Calculations on hexagonal titanium oxide (TiO2) (P63/mmc) (pressurized to 2 GPa) with Buckingham (force field) yield a mean atomic volume of 24.9 Å3/atom. Experimentally, TiO2 (P42/mnm) at ambient pressure has a volume of 10.41 Å³/atom (diffraction).